tetragonal SrZnRuO₄ (space group I4mm, tetragonal) | MACE-MPA-0 (machine-learned potential) (remark: without LO-TO splitting) | top optical phonon 710 cm-1
ZnZrO3 (space group R3c) | rigid-ion Morse (force field) (remark: without LO-TO splitting) | top optical phonon 866 cm-1
phosphorus, nanosheet, biaxial strain ε_∥ = -1.6% | revPBE (remark: without LO-TO splitting) | top optical phonon 468 cm-1
α-copper indium diselenide, biaxially strained by +0.75% in the (001) plane | PET-OMat-S+D3(BJ) (machine-learned potential) (remark: without LO-TO splitting) | top optical phonon 210 cm-1; vs experiment: unstrained CuInSe2 (I-42d): highest zone-centre phonon = 212 cm⁻¹ (unpolarised far-infrared reflectivity)
beta-silver iodide | PBEsol (remark: without LO-TO splitting) | top optical phonon 124 cm-1; vs experiment: AgI (P63mc): highest zone-centre phonon = 112 cm⁻¹ (nanostructure, Raman scattering)
orthorhombic AgB₄Ge (space group Pmmm, orthorhombic) | MACE-MPA-0 (machine-learned potential) (remark: without LO-TO splitting) | top optical phonon 519 cm-1
cubic ZnPdAl₂ (space group Fm-3m, cubic) | revPBE (remark: without LO-TO splitting) | top optical phonon 223 cm-1
trigonal GaAlAsSb (space group P3m1, trigonal) | r2SCAN (remark: without LO-TO splitting) | top optical phonon 325 cm-1
LaAl6 (space group Pm-3m) | r2SCAN (remark: without LO-TO splitting) | top optical phonon 593 cm-1
indium monoselenide, nanosheet | PET-OMAD-S+D3(BJ) (machine-learned potential) (remark: without LO-TO splitting) | top optical phonon 230 cm-1
orthorhombic silicon carbide (space group Amm2, orthorhombic), biaxially strained by +2% in the (001) plane | PET-OMAD-S (machine-learned potential) (remark: without LO-TO splitting) | top optical phonon 825 cm-1; vs experiment: unstrained SiC (3-layer polytype, F-43m): highest zone-centre phonon = 795 cm⁻¹ (Raman)
tetragonal Ru₂PtNi (space group P4/mmm, tetragonal) | SevenNet-l3i5 (machine-learned potential) (remark: without LO-TO splitting) | top optical phonon 201 cm-1
orthorhombic Pt₂GeSi (space group Pmn2₁, orthorhombic) | PET-OMat-S (machine-learned potential) (remark: without LO-TO splitting) | top optical phonon 384 cm-1
cubic Na₂Cd₃Te₄ (space group P-43m, cubic) | PET-OMAD-S (machine-learned potential) (remark: without LO-TO splitting) | top optical phonon 227 cm-1
epsilon-Ti2N (space group P42/mnm), +3% uniaxial strain along [100], other dimensions held | MACE-MPA-0 (machine-learned potential) (remark: without LO-TO splitting) | top optical phonon 539 cm-1
alpha-SnS (space group Pnma), +2.4% biaxial strain in the (100) plane | rVV10 (remark: without LO-TO splitting) | top optical phonon 272 cm-1
tetragonal TeMoO₆ (space group P4/mmm, tetragonal) | PET-OMat-S (machine-learned potential) (remark: without LO-TO splitting) | top optical phonon 891 cm-1
rhombohedral In₃Al₂P₂As₃ (space group R3m, rhombohedral) | MACE-MPA-0 (machine-learned potential) (remark: without LO-TO splitting) | top optical phonon 404 cm-1
tetragonal KLiTe (space group P4/nmm, tetragonal) | PBEsol (remark: without LO-TO splitting) | top optical phonon 349 cm-1
Hg2SSe (space group P-4m2), on the lattice of Cd2SSe | PBEsol (remark: without LO-TO splitting) | top optical phonon 238 cm-1
cubic Laves phase LuCo₂ (space group Fd-3m, cubic) | CHGNet 0.3.0 (machine-learned potential) (remark: without LO-TO splitting) | top optical phonon 127 cm-1
trigonal Cd₃MgZn₂O₆ (space group P31m, trigonal), -1% uniaxial strain parallel to [11-20] | MACE-MPA-0 (machine-learned potential) (remark: without LO-TO splitting) | top optical phonon 526 cm-1
HfSTe, sheet | PBE (remark: without LO-TO splitting) | top optical phonon 285 cm-1
GePbCSn (space group P3m1) | MACE-MPA-0 (machine-learned potential) (remark: without LO-TO splitting) | top optical phonon 523 cm-1
tetragonal lanthanum copper oxyselenide (space group P4/nmm, tetragonal) | PBE (remark: without LO-TO splitting) | top optical phonon 423 cm-1
cesium tin(IV) iodide double perovskite, +2% strain along [001], no Poisson relaxation | LDA (remark: without LO-TO splitting) | top optical phonon 162 cm-1
CoPt2Si6 (space group P-3m1) | PET-OMat-S (machine-learned potential) (remark: without LO-TO splitting) | top optical phonon 384 cm-1
cubic silicon (space group Ia-3, cubic) | PET-MAD-S 1.6 (machine-learned potential) (remark: without LO-TO splitting) | top optical phonon 453 cm-1; vs experiment: Si (diamond cubic, Fd-3m): highest zone-centre phonon = 520 cm⁻¹ (single crystal, micro-Raman)
tungsten disulfide, nanosheet | PBEsol (remark: without LO-TO splitting) | top optical phonon 438 cm-1
titanium nitride, biaxially strained by +0.75% in the (001) plane | GFN1-xTB (tight binding) (remark: without LO-TO splitting) | top optical phonon 305 cm-1
orthorhombic CdZnSSe (space group Pmm2, orthorhombic) | PBEsol (remark: without LO-TO splitting) | top optical phonon 269 cm-1
monoclinic InB₃O₆ (space group C2, monoclinic) | PBE (remark: without LO-TO splitting) | top optical phonon 1483 cm-1